First-principles data

Measurements on TaB2 (P6/mmm) find a shear modulus of 228 GPa (powder) and a Young's modulus of 551 GPa (powder). AlB2-type TaB2 was studied in DFT-PBEsol, where its density of states within about 0.4 eV of the Fermi level equals 0.318 states/eV per atom, its shear modulus (Hill average) equals 216.7 GPa, its Young's modulus (Hill average) equals 530.2 GPa, its elastic constant C11 equals 633.4 GPa, its elastic constant C12 equals 142.9 GPa and its elastic constant C13 equals 213.0 GPa.
V_Mg⁰ in MgY2N [P6_3/mmc] (calculated in a cell of 32 atoms) was studied in DFT-HSE06, where its density of states within about 0.4 eV of the Fermi level equals 0.705 states/eV per atom.
Within DFT-r2SCAN, N_i⁰ in Mg2Ni3Si Laves phase (calculated in a cell of 24 atoms) is found to have a density of states within about 0.4 eV of the Fermi level of 0.433 states/eV per atom.
Ba_La⁰ in BaLaTe2 [P4/mmm] (calculated in a cell of 32 atoms) was studied in DFT-PBEsol, where its density of states within about 0.4 eV of the Fermi level equals 0.475 states/eV per atom.
delta-WN [P-6m2] was studied in HSE12s, where its density of states within about 0.4 eV of the Fermi level equals 0.431 states/eV per atom.
Within WC, Fe2Co3Pd [P3m1] is found to have a density of states within about 0.4 eV of the Fermi level of 1.278 states/eV per atom, a spin polarisation near the Fermi level of -36.88 % and a largest spin moment on one atom of 2.614 μB.
Within MS0, Sc3IrGa3 [C2/m] is found to have a density of states within about 0.4 eV of the Fermi level of 0.641 states/eV per atom.
Within WC, Sr2Cu4Ga3Sn [P-4m2] is found to have a density of states within about 0.4 eV of the Fermi level of 0.453 states/eV per atom.
Within DFT-r2SCAN, Sn substituting for Al in Cr3Al [Pm-3n] (1 in 8) is found to have a density of states within about 0.4 eV of the Fermi level of 0.665 states/eV per atom.
Within DFT-HSE06, Sn_C in Ge6Si3C [I-4m2] (substituted fraction x = 1/5) is found to have a density of states within about 0.4 eV of the Fermi level of 0.013 states/eV per atom.
H_i⁰ in MnS2 [Pm] (calculated in a cell of 24 atoms) was studied in vdW-DF2, where its density of states within about 0.4 eV of the Fermi level equals 0.348 states/eV per atom, its spin polarisation near the Fermi level equals 11.28 %, its net spin moment of the cell equals 0.610 μB and its largest spin moment on one atom equals 2.605 μB.
Mn4GaAl3 [Pmmm] was studied in EV93, where its density of states within about 0.4 eV of the Fermi level equals 0.557 states/eV per atom, its spin polarisation near the Fermi level equals -36.42 % and its largest spin moment on one atom equals 2.663 μB.